DFT results

Task: estimate the GGA-PBE result for 2H-CuInO2 in P63/mmc (+1.6% (11-20) biaxial strain).
Answer: strain energy 5.231 meV per atom and mean in-plane stress (negative in compression) 3.810 GPa

Q: What does LDA give for Pt2ReGa in Fm-3m (lattice fixed to that of Pt2MnGa)?
A: The electronic DOS in a window of about ±0.2 eV centered on the Fermi energy is 1.082 states/eV per atom, the avg. Fermi velocity v_F is 3.059 10⁵ m/s and the maximum atom-resolved spin moment is 0.000 μB.

Q: What does GGA-PBEsol give for Li6MgF8 in Fm-3m (-2% (110) biaxial strain)?
A: The CBM effective mass is 0.74 m_e.

Q: What does GGA-PBEsol give for ZrTi3NbN5 in I4mm?
A: The E_f is -1.77 eV/atom.

Task: estimate the LDA result for Mn2P2S3Se3 in Cm (-1.5% (001) biaxial strain).
Answer: maximum atom-resolved spin moment 4.388 μB, strain energy 3.903 meV per atom and mean in-plane stress (negative in compression) -2.107 GPa
In experiments on unstrained MnPS1.5Se1.5 (alloy, layered rhombohedral, MnPSe3 type, R-3), the ordered moment is 4.37 μB (for Mn, 15 K, neutron magnetic PDF).

Q: What does GGA-PBEsol give for GeTiO3 in Pm-3m?
A: The ρ_calc is 4.935 g/cc, the mean nearest-neighbour (NN) spacing is 2.080 Å, the lattice constant a is 3.842 Å and the average distance from the Ge site to its 12 nearest neighbors is 2.716 Å.

Q: What does GGA-PBEsol give for CsCuCl3 in C2221?
A: The average volume per atom is 25.7 A^3/atom.
Measurements on CsCuCl3 (P6122) find a volume of 26.94 Å³/atom (diffraction).

Q: What does PBE+U give for Sr2CuCrF10 in P-1?
A: The maximum atom-resolved spin moment is 2.630 μB.